[DD-r2SCANH with spin-orbit coupling] CsBiSe2 (R-3m, rhombohedral): theoretical band gap = 1.37 eV
[r2SCAN+rVV10] Pb5Se4Cl2 (C2/m, monoclinic): theoretical band gap = 1.04 eV
[DFT (r2SCAN)] TaSiN3 (Pc, monoclinic): theoretical band gap = 1.91 eV
[DFT (r2SCAN)] MgInSiN3 (Cc, monoclinic): theoretical band gap = 2.49 eV
[DFT (r2SCAN)] SbO2 (C2, monoclinic): theoretical band gap = 0.64 eV; vs measured: SbO2 (Pna21): band gap = 3.26 eV (powder, UV-vis absorption at room temperature)
[DFT (r2SCAN)] TiNb2O6 (P321): theoretical band gap = 0.00 eV
[r2SCAN+rVV10] Os2HfSn (Fm-3m, cubic): theoretical band gap = 0.53 eV
[hybrid DFT (HSE06)] KGa2SbSe2 (P-4m2, tetragonal): theoretical band gap = 0.81 eV
[hybrid DFT (HSE06)] NbVTe2 (P2/c): theoretical band gap = 1.11 eV
[revTPSS] MoMn4OsZn2C (Pmmm, orthorhombic): theoretical band gap = 0.00 eV
[DFT (r2SCAN)] Mo9Si (P-1, triclinic): theoretical band gap = 0.00 eV
[DFT (r2SCAN)] Y2RuO5 (P63/mmc): theoretical band gap = 0.75 eV
[r2SCAN+rVV10] Sn2NbTe6 (P-1): theoretical band gap = 0.00 eV
[hybrid DFT (HSE06)] KSrGeNbO6 (P4/nmm): theoretical band gap = 4.54 eV
[DFT (r2SCAN)] LiScRhSb (F-43m, cubic): theoretical band gap = 1.00 eV
[DFT (r2SCAN)] ordered Ni3Ga0.5Al0.5 (P4/mmm, tetragonal): theoretical band gap = 0.00 eV